Computed values

trigonal As2 Li2 Rb1 Sc1 (P-3m1) by MACE-MPA-0 (machine-learned potential) -> K0 34 GPa
cubic Ag3 Li1 Se4 Zr1 (P-43m) by LDA+U -> static εr 9.2
hexagonal Al3 Co2 Nb3 (P-62m), lattice parameters set to Nb3Co2In3 values by PBEsol+SOC -> magnetic moment 0.24 μB/atom
TaNbNi2Ga2 (P-4m2) by PBE0-1/3 -> calculated bandgap energy 1.01 eV
K2ZnO2 (I4/mmm) by DFT-LDA -> lowest zone-centre optic mode frequency (negative when imaginary) 71.77 cm^-1
rhombohedral Al1 As2 B1 (R3m) by r²SCAN+D3(BJ) -> calculated bandgap energy 0.89 eV
rhombohedral B1 Cl2 K1 O3 Zn2 (R32) by HSE06+BSE -> electron–hole binding energy of the lowest direct excitonic state 1.101 eV, optical gap (lowest bright exciton) 4.843 eV, refractive index n at 589 nm with electron-hole interaction 1.674
zircon-type yttrium orthovanadate by SOGGA -> calculated minimum direct band gap 2.913 eV; vs observed: band gap 3.78 eV (optical absorption)
MgCo5 (P-62m) by r2SCAN meta-GGA (remark: doubtful: it relaxed to a cell whose proportions differ from the given one's by over 8%) -> DOS within ~0.2 eV of EF 0.849 states/eV per atom, near-EF spin polarization -70.29 %, largest atomic spin magnetic moment 1.975 μ_B
orthorhombic Cr1 Mo3 (Immm) by GGA-PBEsol (remark: without LO-TO splitting) -> maximum zone-center phonon frequency (no LO-TO splitting) 284 cm^-1
monoclinic Cu1 S2 Se1 Sn1 Y1 (Cc) by SevenNet-l3i5 (machine-learned potential) -> E_form -1.02 eV per atom
monoclinic Al1 As2 Ga1 (P2_1/m), lattice parameters set to GaAlP2 values by HSE06 hybrid DFT -> calculated bandgap energy 0.69 eV
rhombohedral KHF2 (potassium hydrogen difluoride) (R-3m) by r²SCAN+D4+SOC -> E_form -2.42 eV per atom; vs observed: KHF2 (I4/mcm): formation enthalpy -219.98 kcal/mol, or -2.3848 eV/atom (298 K)
NbPd2 (Immm), at 2 GPa by r²SCAN+SOC -> DOS within ~0.2 eV of EF 0.586 states/eV per atom, ⟨vF⟩ 5.723 10⁵ m/s
monoclinic Mo1 N2 W1 Zr1 (Cc) by MACE-MPA-0 (machine-learned potential) -> Voigt–Reuss–Hill shear modulus 79.57 GPa, Young's modulus E in the Hill approximation 214.5 GPa, ν_VRH 0.348, longitudinal sound speed in the polycrystalline material 5.616 km s⁻¹, polycrystalline shear wave velocity 2.714 km s⁻¹, θD from elastic constants 393.8 K
monoclinic Bi1 Lu2 O8 P1 (C2) by HSE06 hybrid DFT -> calculated minimum direct band gap 3.200 eV